Simulation summary

formula	symmetry	case	method	remark	result	lab value
CsK$_{2}$TlCl$_{4}$	P2/m, no. 10	-	r²SCAN	-	effective mass of electrons 0.72 m_e	-
CS$_{2}$	Cmce, no. 64	1 GPa	PBEsol+D3	-	hole effective mass m$_{h}$* harmonically averaged over directions 1.190 m_e	-
SrAgAs	P-6m2, no. 187	-	r²SCAN	-	second-order elastic constant C$_{33}$ 87.21 GPa; second-order elastic constant C$_{44}$ 20.55 GPa; Hill-averaged Poisson ratio 0.267; longitudinal acoustic velocity (polycrystalline average) 4.014 km s⁻¹; v$_{t}$ (polycrystal) 2.264 km s⁻¹; Debye temperature derived from elastic moduli 255.2 K	SrAgAs (P63/mmc): Debye temperature 220 K (single crystal, calorimetric, low-temperature Cp/T fit with T^3 and T^5 terms)
SnCd$_{5}$Se$_{3}$TeS$_{2}$	Cm, no. 8	+3% [010]/[100] shear strain	MACE-MPA-0 (machine-learned potential)	-	strain energy 1.307 meV atom⁻¹; shearing stress 0.556 GPa	-
Cs2Zn2AsP	P-6m2	-	TPSS	-	formation energy -0.40 eV atom⁻¹	-
TaNbC$_{2}$	P-3m1, no. 164	8 GPa	MACE-MPA-0 (machine-learned potential)	-	volume 12.8 Å^3/atom	-
SnGe$_{4}$S$_{3}$Te$_{2}$	R3m, no. 160	biaxially strained by +2.4% in the (0001) plane	r²SCAN	-	strain energy 7.256 meV atom⁻¹; average in-plane stress (σ$_{xx}$ + σ$_{yy}$)/2 (tensile > 0) 1.976 GPa	-
Lu4AsSb2Bi	P2/m	-	MACE-MPA-0 (machine-learned potential)	-	formation energy -1.03 eV atom⁻¹	-
Y$_{2}$NiPdGa	Imm2, no. 44	-	PET-OMat-S (machine-learned potential)	-	volume 19.8 Å^3/atom	-
Co$_{3}$Ir$_{2}$Si$_{5}$	P4/mmm, no. 123	-	mBEEF	-	calculated E$_{gap}$ 0.00 eV	-
CdZnSnO$_{4}$	Pmma, no. 51	-3% strain along the [001] axis, no transverse cell relaxation	r²SCAN	-	effective mass of electrons 0.21 m_e	-
Tc$_{3}$Si$_{2}$Te$_{6}$	P-31c, no. 163	constrained to the Mn$_{3}$Si$_{2}$Te$_{6}$ lattice	r²SCAN	doubtful: a missing or small moment may come from starting with too little spin, or none	average DOS within approximately ±0.4 eV of the Fermi level 0.705 states/eV per atom	-
PbZn$_{4}$Te$_{5}$	I-4m2, no. 119	-	PET-OMat-S (machine-learned potential)	-	volume 32.8 Å^3/atom	-
GePtS$_{3}$Se	Pm, no. 6	-	MN12-SX	-	calculated E$_{gap}$ 1.58 eV	-
Hf$_{4}$MoSe$_{5}$Te$_{5}$	P3m1, no. 156	-	rev-vdW-DF2	-	volume 26.2 Å^3/atom	-
Cu$_{9}$In$_{2}$Ge	P4/mmm, no. 123	under biaxial strain of +2% in the (110) plane, other dimensions fixed	BEEF-vdW	-	average DOS within approximately ±0.4 eV of the Fermi level 0.338 states/eV per atom; strain energy 7.414 meV atom⁻¹; average in-plane stress (σ$_{xx}$ + σ$_{yy}$)/2 (tensile > 0) 4.099 GPa	-
MgHg$_{2}$Se$_{3}$	P-3m1, no. 164	-	SCAN+rVV10	-	formation energy -0.45 eV atom⁻¹	-
Nb$_{2}$P	Pnma, no. 62	-	rev-vdW-DF2	-	calculated E$_{gap}$ 0.00 eV	-
TlHF$_{2}$	P6$_{3}$/mmc, no. 194	-	Hartree-Fock	-	volume 22.5 Å^3/atom	-
MnPt$_{3}$Co$_{2}$	Pm, no. 6	constrained to the MnFe$_{3}$Co$_{2}$ lattice	PBEsol	-	magnetic moment 0.43 μB/atom	-
Cd$_{3}$Pb$_{2}$Se$_{3}$TeS	Cm, no. 8	-	r²SCAN	-	effective mass of electrons 0.51 m_e	-
PbMn2SeTe2	P3m1	-	HLE17	not the ground state	largest local magnetic moment (spin contribution) 4.553 μ_B	-
C$_{5}$H$_{10}$N$_{2}$O$_{6}$	P2$_{1}$, no. 4	8 GPa	r²SCAN+D3(BJ)	-	a 5.654 angstrom; b 6.322 angstrom; cell length c 8.937 angstrom; density ρ 2.024 g cm⁻³; mean nearest-neighbor separation 1.088 angstrom; shortest center-to-vertex distance in the O coordination polyhedron 1.001 angstrom	C5H10N2O6 (P21): a = 6.641, b = 6.916, c = 9.05 Å (80 K, X-ray diffraction, on the paper's own axes)
TaMo$_{3}$Pt$_{2}$Co$_{2}$	Fmm2, no. 42	-	PET-OMat-S (machine-learned potential)	-	volume 14.5 Å^3/atom	-